Calculated properties

Q: What does PBEsol+DMFT give for intermetallic Mn13Co2 in C2/m, monoclinic?
A: The maximum long-time d-shell magnetic moment in the paramagnetic phase is 0.807 μB, the maximum equal-time d-shell moment is 2.192 μB and the quasiparticle mass enhancement 1/Z is 1.849.

Task: estimate the HSE06 result for NbW2Se4Te2 in P3m1, trigonal (remark: doubtful: it includes the strain energy of another functional's geometry).
Answer: E_form -0.53 eV/atom

Q: What does PBEsol give for intermetallic Ti5Mo in Amm2, orthorhombic?
A: The E_form is 0.01 eV/atom.

Task: estimate the PBEsol+DMFT result for intermetallic CoAu3Sn4 in P-3m1, trigonal.
Answer: maximum long-time d-shell magnetic moment in the paramagnetic phase 0.189 μB, maximum equal-time d-shell moment 1.392 μB and quasiparticle mass enhancement 1/Z 1.204

Task: estimate the PET-MAD-S 1.6 (machine-learned potential) result for La3AsS3 in P21/m, monoclinic.
Answer: Hill-averaged shear modulus G_H 29.14 GPa, E_VRH 75.00 GPa, Voigt-Reuss-Hill Poisson ratio ν_VRH 0.287, isotropic aggregate V_P 4.501 km/s, isotropic aggregate V_S 2.461 km/s and θ_D^el 266.0 K

Q: What does rev-vdW-DF2 give for 1T-TiS2 in P-3m1, trigonal?
A: The cell volume per atom is 18.7 Å3/atom.
Experiment gives it a volume of 19.14 Å³/atom (diffraction).

Q: What does SevenNet-0 (machine-learned potential) give for hafnium tantalum niobium carbide (HfTa3Nb3C7) in R3m, rhombohedral?
A: The lowest optical-branch frequency at the BZ center (negative for an imaginary mode) is 59.09 cm^-1.

Task: estimate the PET-OMat-S+D3(BJ) (machine-learned potential) result for C14H18Au2Cl4N2 in C2/m, monoclinic ((001) biaxial strain, ε = +1.5%).
Answer: E_strained − E_unstrained 0.519 meV per atom and mean in-plane normal stress in the tension-positive convention 0.371 GPa

Q: What does HSE06 give for magnesium zirconium tin oxide (Mg2ZrSnO6) in R3, rhombohedral?
A: The calculated minimum direct energy gap is 5.983 eV.

Q: What does HSE06+D3(BJ) give for XeC2O4F2 in C2/m, monoclinic (-4.5% equibiaxial strain in (100), other strain components zero) (remark: doubtful)?
A: The hole effective mass (harmonic mean over directions) is 4.593 m₀.

Task: estimate the MACE-MPA-0 (machine-learned potential) result for molybdenum iron boride (MoFe2B4) in Immm, orthorhombic ((001) biaxial strain, ε = -1%).
Answer: cell volume per atom 8.1 Å3/atom
In the lab, unstrained MoFe2B4 (Immm) shows a volume of 8.47 Å³/atom (diffraction).

Task: estimate the r²SCAN result for C40 WAl2.
Answer: DOS near E_F (about ±0.2 eV) 0.697 states/eV per atom

Task: estimate the PBEsol+DMFT result for ordered HgMnSe0.5Te1.5 in P3m1, trigonal.
Answer: maximum long-time d-shell magnetic moment in the paramagnetic phase 4.375 μB and maximum equal-time d-shell moment 4.424 μB

Q: What does HSE06 give for lanthanum cobalt oxide (LaCoO3) in Imma, orthorhombic (under an applied pressure of 6 GPa)?
A: The net magnetic moment μ is 0.00 μB per atom.
As measured, LaCoO3 (phase not stated) has a saturation moment per atom of 0.12 μB (10 K, tensile-strained epitaxial film on LSAT(110), magnetization curve).

Task: estimate the HSE06 result for Sr2FeAsO6 in I4/m, tetragonal (ferromagnetic (001) sheets with alternating magnetization).
Answer: calculated VBM–CBM gap 3.29 eV

Q: What does HSE06 give for Mg3Sn3Se2Te4 in C2/m, monoclinic (+1% [001] uniaxial strain)?
A: The calculated VBM–CBM gap is 0.33 eV.

Task: estimate the r²SCAN result for ordered Ga1.75Al0.25NP in P3m1, trigonal (+3.38% shear deformation between [0001] and [11-20]) (remark: doubtful: the differences between the cells may be largely numerical noise or rounding).
Answer: shortest Ga–neighbor distance in the first coordination shell 1.942 Å and maximum first-shell bond length around gallium 2.357 Å

Q: What does PBEsol give for Ba2Al2O5 in Immm (remark: doubtful)?
A: The hole effective mass (harmonic mean over directions) is 1.905 m₀.

Task: estimate the vdW-DF3-opt1 result for yttrium scandium indium nitride (YSc3InN5) in Imm2, orthorhombic.
Answer: calculated VBM–CBM gap 0.56 eV

Task: estimate the PBEsol result for CoNiAl6 in R3m.
Answer: net magnetic moment μ 0.15 μB per atom

Task: estimate the PBEsol result for scandium niobium oxide (ScNbO4) in I41/amd, tetragonal.
Answer: lowest optical-branch frequency at the BZ center (negative for an imaginary mode) -61.98 cm^-1, average high-frequency dielectric constant 4.766, n_avg (long-wavelength limit, mean over directions) 2.183 and optical birefringence (extraordinary minus ordinary) 0.091

Task: estimate the HSE06 result for ordered Mg0.6Hg0.4Se0.2Te0.8 in R3m, rhombohedral ((0001) biaxial strain, ε = +1%).
Answer: cell volume per atom 33.3 Å3/atom

Q: What does BEEF-vdW give for intermetallic Sc3CoRh2Pt6 in C2/m, monoclinic?
A: The calculated VBM–CBM gap is 0.00 eV.

Q: What does r²SCAN give for intermetallic Ir2CoAl2 in I4/mmm, tetragonal?
A: The cell volume per atom is 13.7 Å3/atom.